CoNiSi4 (R-3m), (11-20)-oriented surface, 5.7 Å film
functional: rev-vdW-DF2
density of states within about 0.2 eV of the Fermi level: 0.582 states/eV per atom

AuTl2 (I4/mcm)
functional: PBE
density of states within about 0.2 eV of the Fermi level: 0.391 states/eV per atom

W3Ge2Si4 (C2/m)
functional: RPBE
remark: doubtful
density of states within about 0.2 eV of the Fermi level: 0.121 states/eV per atom

ZrTiGe2 (Amm2), (010) surface, 3.9 Å film
functional: PBE
density of states within about 0.2 eV of the Fermi level: 1.235 states/eV per atom

Hf2GaSi (Pmn21)
functional: r2SCAN
density of states within about 0.2 eV of the Fermi level: 0.426 states/eV per atom

TiNbO4 (Cmmm), (100)-oriented surface, 9.9 Å film
functional: optB86b-vdW+U
density of states within about 0.2 eV of the Fermi level: 0.333 states/eV per atom

alpha-gallium, (010)-oriented surface, 11.5 Å film
functional: r2SCAN+D3(BJ)
density of states within about 0.2 eV of the Fermi level: 0.560 states/eV per atom

WMo, (010)-oriented film, about 9 Å thick ({110} on the underlying cubic axes), with Ta for the outermost Mo
functional: PBE
density of states within about 0.2 eV of the Fermi level: 0.699 states/eV per atom

Tl2VCS (P-6m2)
functional: r2SCAN+rVV10
density of states within about 0.2 eV of the Fermi level: 0.242 states/eV per atom
spin polarisation near the Fermi level: 55.67 %

ZrTi4N5 (I4/m)
functional: PBEsol
density of states within about 0.2 eV of the Fermi level: 0.427 states/eV per atom

B2 ruthenium monosilicide, (110)-oriented surface, 8.2 Å film
functional: LDA
density of states within about 0.2 eV of the Fermi level: 0.491 states/eV per atom

orthorhombic nickel germanide (Pnma), (001)-oriented surface, 8.6 Å film
functional: optB88-vdW
density of states within about 0.2 eV of the Fermi level: 0.499 states/eV per atom

hcp silver (P63/mmc), (11-20)-oriented surface, 7.3 Å film
functional: WC
remark: doubtful
density of states within about 0.2 eV of the Fermi level: 0.253 states/eV per atom

triiron silicide (Fe3Si) (Fm-3m)
functional: LDA
density of states within about 0.2 eV of the Fermi level: 1.032 states/eV per atom
mean Fermi velocity: 1.709 10⁵ m/s
spin polarisation near the Fermi level: 28.79 %
largest spin moment on one atom: 2.360 μB
measured: ordered moment 1.35 μB (DO3 ordered, for Fe, polarized neutron diffraction)

MnFeNi2 (I-4m2)
functional: PBEsol
density of states within about 0.2 eV of the Fermi level: 0.783 states/eV per atom
mean Fermi velocity: 2.848 10⁵ m/s
spin polarisation near the Fermi level: -28.06 %
largest spin moment on one atom: 3.150 μB

RhCo, (001)-oriented film, about 8 Å thick ({10-11} on the underlying hexagonal axes)
functional: PBE
density of states within about 0.2 eV of the Fermi level: 1.421 states/eV per atom
spin polarisation near the Fermi level: -36.44 %
largest spin moment on one atom: 1.904 μB